{"formula": "tetragonal In₂PSb", "sg": "#115", "case": "pressurized to 4.5 GPa", "xc": "vdW-DF3-opt2", "volume [A^3/atom]": 23}
{"formula": "cubic perovskite strontium ferrate(IV)", "sg": "#221", "xc": "DFT-PBEsol", "volume [A^3/atom]": 11}
{"formula": "In4Cd3", "sg": "R-3m", "xc": "DFT-r2SCAN", "volume [A^3/atom]": 26}
{"formula": "rhombohedral Pt₃La₂Mg₂", "sg": "#166", "xc": "DFT-r2SCAN", "volume [A^3/atom]": 23}
{"formula": "tetragonal GaAgGeSe₄", "sg": "#82", "xc": "GAM", "volume [A^3/atom]": 28}
{"formula": "trigonal ZnCd₃S₃Te", "sg": "#156", "case": "uniaxial strain ε = +1% along [112̄0]", "xc": "SevenNet-0+D3(BJ) (machine-learned potential)", "volume [A^3/atom]": 26}
{"formula": "tetragonal Al₂Mo₂Ti", "sg": "#127", "xc": "HSE12", "volume [A^3/atom]": 15}
{"formula": "trigonal In₂Ti₆N", "sg": "#164", "case": "pressurized to 4.5 GPa", "xc": "DFT-r2SCAN", "volume [A^3/atom]": 16}
{"formula": "rhombohedral CdSiCl₆", "sg": "#148", "xc": "DFT-r2SCAN", "volume [A^3/atom]": 22}
{"formula": "rammelsbergite (nickel diarsenide)", "xc": "r2SCAN+rVV10", "volume [A^3/atom]": 16, "lab value": "volume 16.29 Å³/atom (diffraction)"}
{"formula": "rhombohedral Pb₂STe", "sg": "#160", "case": "biaxial ε∥ = +0.5%, (0001) plane", "xc": "SevenNet-l3i5 (machine-learned potential)", "volume [A^3/atom]": 31}
{"formula": "ZrTiTa2N4", "sg": "Pmm2", "xc": "PET-OMAD-S (machine-learned potential)", "volume [A^3/atom]": 10}
{"formula": "rhombohedral Ag₂CaLi₂Sb₂", "sg": "#166", "xc": "DFT-PBEsol", "volume [A^3/atom]": 21}
{"formula": "tetragonal RuTiPb₂O₆", "sg": "#123", "xc": "MACE-MPA-0 (machine-learned potential)", "volume [A^3/atom]": 13}
{"formula": "tetragonal In₂AlMnEu", "sg": "#123", "xc": "optB86b-vdW+U", "volume [A^3/atom]": 23}
{"formula": "Lu4AsTe3", "sg": "Cmmm", "case": "at 0.5 GPa", "xc": "DFT-PBEsol", "volume [A^3/atom]": 25}
{"formula": "monoclinic Zn₂Cd₃Se₃Te₂", "sg": "#8", "case": "uniaxial strain ε = -1.5% along [100]", "xc": "Stillinger-Weber (force field)", "volume [A^3/atom]": 28}
{"formula": "tetragonal NiNa₃O₂", "sg": "#136", "case": "AFM stacking of FM (001) layers", "xc": "DFT-PBEsol", "volume [A^3/atom]": 15}
{"formula": "La4HF3Cl8", "sg": "Imm2", "case": "at 1 GPa", "xc": "r2SCAN+D3(BJ)", "volume [A^3/atom]": 23}
{"formula": "rhombohedral InNi₃Sc₄", "sg": "#166", "xc": "DFT-r2SCAN", "volume [A^3/atom]": 17}
{"formula": "Zn4SeTe2S", "sg": "Cm", "case": "+1.6% uniaxial strain along [001]", "xc": "SG4", "volume [A^3/atom]": 24}
{"formula": "tetragonal In₃PSb₂", "sg": "#123", "xc": "MACE-MPA-0 (machine-learned potential)", "volume [A^3/atom]": 25}
{"formula": "hexagonal delafossite CuScO₂", "xc": "rigid-ion Morse (force field)", "volume [A^3/atom]": 13, "lab value": "volume 12.74 Å³/atom (290 K, diffraction)"}
{"formula": "cubic Ni₃Sb", "sg": "#221", "xc": "WC", "volume [A^3/atom]": 13, "lab value": "Ni3Sb (Pmmn): volume 13.02 Å³/atom (diffraction)"}